| Formula | Symmetry | Method | Result | lab value |
|---|---|---|---|---|
| KYZnO3 | P63mc | HSE06 | magnetization M 0.00 μB/atom | - |
| cubic EuHg | Pm-3m | r²SCAN | average volume per atom 28.7 Å³/atom | volume 29.21 Å³/atom (diffraction) |